r2SCAN run on MoN3Ta2 [P-6m2] finished: atomic volume = 10.6 Å³ per atom
PBEsol run on AlB2N3 [I-4m2], ε_biax = -0.5% in the (100) plane finished: calculated electronic band gap = 3.00 eV
r2SCAN run on HfN2Ti [P-6m2] (remark: doubtful) finished: Fermi velocity averaged over the Fermi surface = 4.085 10⁵ m/s
PBEsol run on gamma-AgI finished: compression modulus = 35 GPa [measured: bulk modulus 24.3 GPa (cubic ZnS type, mean cation polyhedral modulus, equals crystal's by symmetry)]
LDA run on AlGaN2 [P4/mmm], at p = 20 GPa finished: atomic volume = 8.1 Å³ per atom
LDA run on zinc-blende SZn finished: atomic volume = 18.5 Å³ per atom [measured: volume 19.84 Å³/atom (diffraction)]
PBE run on W2RhAl5 [P4/mmm] finished: atomic volume = 15.2 Å³ per atom
PBE run on B2 LiMg [Pm-3m] (remark: doubtful) finished: Fermi velocity averaged over the Fermi surface = 9.043 10⁵ m/s
MACE-MPA-0 (machine-learned potential) run on N3Ta2V [P-62m] finished: atomic volume = 10.7 Å³ per atom
MACE-MPA-0 (machine-learned potential) run on Se2Ti [I41/amd] finished: ΔHf = -0.94 eV atom⁻¹
PBEsol run on CsCl-type RuSi finished: ρ(300 K) = 4.5 μΩ cm
r2SCAN run on C2HfSi [P-4m2] finished: atomic volume = 13.0 Å³ per atom
PBEsol run on LiMgRhSn [F-43m] finished: ΔHf = -0.54 eV atom⁻¹
r2SCAN run on zinc-blende AlAs [F-43m], -0.8% biaxial strain in the (111) plane finished: hole eff. mass (directional harmonic avg.) = 0.272 m_e, energy difference ΔE with respect to the unstrained lattice = 1.619 meV per atom, average of the two in-plane principal stresses (tension taken as positive) = -1.428 GPa
PBEsol run on InN3Sc2 [I4/mmm] (remark: doubtful) finished: electron band mass = 0.28 m_e
PBE run on Pt finished: atomic volume = 15.6 Å³ per atom [measured: volume 15.08 Å³/atom (diffraction)]
PBE+D3(BJ) run on TeZn, +1.6% biaxial strain parallel to (001), zero out-of-plane strain (remark: without LO-TO splitting) finished: ω_max(Γ) = 191 cm⁻¹ [measured: unstrained TeZn (F-43m): highest zone-centre phonon 176.8 cm⁻¹ (inelastic neutron scattering at room temperature)]
MACE-MPA-0 (machine-learned potential) run on SSeZn2 [P3m1], ε_biax = -1% in the (0001) plane finished: energy difference ΔE with respect to the unstrained lattice = 1.837 meV per atom, average of the two in-plane principal stresses (tension taken as positive) = -1.359 GPa
r2SCAN run on N3NbTaTi [I4mm], in the HfTiNbN3 lattice finished: electronic DOS in a window of about ±0.2 eV centered on the Fermi energy = 0.447 states/eV per atom, direction-averaged Drude plasma frequency = 8.363 eV, basal-plane Drude plasma energy ħω_p = 9.187 eV, c-axis unscreened plasma energy = 6.405 eV, direction-averaged ρλ = 5.820 10⁻¹⁶ Ω m², bulk resistivity × MFP, basal plane = 4.936 10⁻¹⁶ Ω m²
PBEsol run on GaInN2 [R3m], uniaxial strain ∥ [0001]: +3%, transverse dimensions constant finished: energy difference ΔE with respect to the unstrained lattice = 10.71 meV per atom, σ (uniaxial, tension positive) = 9.015 GPa
LDA run on H3IK4 [Pm-3m] finished: calculated electronic band gap = 2.85 eV
r2SCAN run on AgAu2Sn [P-6m2] finished: bulk resistivity × MFP, basal plane = 10.17 10⁻¹⁶ Ω m², product of resistivity and electron mean free path along the c direction = 8.807 10⁻¹⁶ Ω m²
PET-MAD-S 1.6 (machine-learned potential) run on α-B2Mo finished: C44 = 144.3 GPa, ν (Hill average) = 0.233, vL (polycrystal) = 7.415 km/s, shear sound speed (polycrystalline) = 4.377 km/s, Debye temperature ΘD from the average sound velocity = 700.5 K [measured: B2Mo (phase not stated): Debye temperature 534 K (calorimetric, low-temperature heat capacity)]
PBEsol run on ScGaN2 [R-3m], +1% biaxial strain in the (0001) plane finished: atomic volume = 10.4 Å³ per atom
PBE run on cubic CaF2, ε_biax = -3% in the (001) plane finished: electron band mass = 0.55 m_e
PBE+D3(BJ) run on AlInP2 [P-4m2], +2.4% biaxial strain parallel to (100), zero out-of-plane strain finished: hole eff. mass (directional harmonic avg.) = 0.242 m_e, energy difference ΔE with respect to the unstrained lattice = 14.26 meV per atom, average of the two in-plane principal stresses (tension taken as positive) = 3.934 GPa
PET-OMAD-S (machine-learned potential) run on HgLiP [F-43m] (remark: without LO-TO splitting) finished: ω_max(Γ) = 261 cm⁻¹
PET-OMat-S+D3(BJ) (machine-learned potential) run on wurtzite CSi, ε_biax = +1% in the (10-10) plane finished: atomic volume = 10.5 Å³ per atom [measured: unstrained CSi (P63mc): volume 10.34 Å³/atom (diffraction)]
PBE run on CN2TiV2 [P-6m2] finished: net magnetization = 0.22 μB per atom
PBEsol run on body-centered cubic Ta finished: compression modulus = 209 GPa [measured: bulk modulus 196.1 GPa (300 K, from single-crystal elastic constants)]
PBE run on L12 TiPd3 [Pm-3m], on the lattice of TiZn3 finished: Fermi velocity averaged over the Fermi surface = 2.414 10⁵ m/s
PBE run on Li8O3Se [Pm-3m] (remark: doubtful: the cell and its end members may not have kept one structure) finished: ΔE_mix vs. Fm-3m Li2O and Fm-3m Li2Se = 169.6 meV per atom